Crystal & Symmetry & System & measured & Method & Remark & Result \\
\hline
CsCl-type TlBr & - & - & bulk modulus = 22.43 GPa (CsCl type, single crystal, 300 K, adiabatic, ultrasonic pulse) & PBE0 & - & bulk modulus 21 GPa \\
chalcopyrite LiGaTe$_{2}$ & I$\bar{4}$2d & - & - & vdW-DF-cx & - & E$_{f}$ -0.57 eV per atom \\
melilite-type Ca$_{2}$MgSi$_{2}$O$_{7}$ & - & - & static permittivity = 11.83 (in the basal plane, two-terminal capacitance at 1 MHz) & B3LYP & - & ε(0) 11.9 \\
AlB2-type TaB2 & P6/mmm & - & bulk modulus = 336.3 GPa (AlB2-type hexagonal, powder, equation of state from high-pressure X-ray diffraction) & HSE06+D3 & - & bulk modulus 346 GPa \\
perovskite KZnF$_{3}$ & - & - & shear modulus = 39.2 GPa (perovskite, 295 K, Hill average of measured single-crystal constants, ultrasonic pulse), Poisson's ratio = 0.289 (perovskite, 295 K, Hill average of measured single-crystal constants, ultrasonic pulse), C11 = 134.5 GPa, C12 = 52.7 GPa & LAK & - & polycrystalline shear modulus G 40.1 GPa; E (polycrystalline average) 105 GPa; ν$_{iso}$ 0.302; elastic tensor component C$_{11}$ 152 GPa; elastic tensor component C$_{12}$ 55.7 GPa; elastic tensor component C$_{13}$ 55.7 GPa \\
B2 YMg & - & - & a = 3.81 Å (diffraction) & SCAN & - & cell parameter a 3.802 Å \\
IrGe & Pnma & - & volume = 15.37 Å³/atom (diffraction) & r²SCANh & - & mean atomic volume 15.4 Å³ per atom \\
stibnite Sb$_{2}$S$_{3}$ & Pnma & - & a = 11.314, b = 3.837, c = 11.234 Å (293 K, diffraction, on the paper's own axes) & LDA & - & cell parameter a 11.032 Å; unit-cell parameter b 3.811 Å; lattice constant c 10.801 Å \\
Heusler Pd$_{2}$ZrIn & - & - & - & revPBE+D3 & - & mean atomic volume 17.3 Å³ per atom \\
rock-salt SrSe & Fm-3m & - & - & B3LYP & - & polycrystalline shear modulus G 27.8 GPa; E (polycrystalline average) 67.9 GPa; ν$_{iso}$ 0.223; elastic tensor component C$_{11}$ 89.4 GPa; elastic tensor component C$_{12}$ 16.5 GPa; elastic tensor component C$_{13}$ 16.5 GPa \\
pyrite-type NiS$_{2}$ & - & - & - & r²SCANh & - & calculated minimum direct energy gap 2.15 eV \\
wurtzite AlN & P63mc & - & zone-centre TO phonon = 672 cm⁻¹ (wurtzite, E1 (E perpendicular to c)) & PBE & the highest polar mode's & zone-center TO phonon frequency 648 cm⁻¹ \\
NaCl-type NaBr & - & - & bulk modulus = 22.6 GPa (4.2 K) & optB86b-vdW & - & bulk modulus 22 GPa \\
NiB & Cmcm & - & volume = 8.02 Å³/atom (diffraction) & revPBE+D3 & - & mean atomic volume 7.8 Å³ per atom \\
HgCl2 & Pnma & - & band gap = 4.4 eV & HSE06 & it relaxed far from the starting structure & calculated electronic band gap 4.44 eV \\
PdCrO$_{2}$ delafossite & - & - & - & HSE06+D3, Reuss's bound, as under hydrostatic pressure & - & bulk modulus 190 GPa \\
chalcopyrite CuAlS$_{2}$ & I$\bar{4}$2d & structure from r2SCAN relaxation & band gap = 3.49 eV (chalcopyrite) & DD-r²SCANH with spin-orbit coupling & - & calculated electronic band gap 3.47 eV \\
cubic ScN & - & - & a = 4.502 Å (rocksalt) & PBE0 & - & cell parameter a 4.488 Å \\
BaHgS$_{2}$ & Pmc2$_{1}$ & - & a = 4.217, b = 14.409, c = 7.335 Å (296 K, diffraction, on the paper's own axes) & revPBE+D3 & - & cell parameter a 4.188 Å; unit-cell parameter b 14.342 Å; lattice constant c 7.309 Å \\
Ru$_{2}$TiSi & Fm$\bar{3}$m & - & band gap = 0.24 eV (polycrystal) & PBE0 & - & calculated electronic band gap 1.34 eV \\
Cr2(SO4)3 & R-3 & - & - & rev-vdW-DF2 & in its own antiferromagnetic order & net spin moment 0.00 μB per atom \\
Ba$_{3}$Sr$_{2}$Ti$_{5}$O$_{15}$ & C2/m & - & - & PBE+D3 & - & mean atomic volume 12.4 Å³ per atom \\
kosmochlor (NaCrSi$_{2}$O$_{6}$) & - & - & - & vdW-DF3-opt2 & in its own antiferromagnetic order & net spin moment 0.00 μB per atom \\
Ba$_{3}$Ho$_{2}$P$_{4}$S$_{16}$ & Pbcn & - & a = 19.088, b = 10.248, c = 12.565 Å (293 K, diffraction, on the paper's own axes) & PBE+D3 & - & cell parameter a 18.942 Å; unit-cell parameter b 10.181 Å; lattice constant c 12.509 Å \\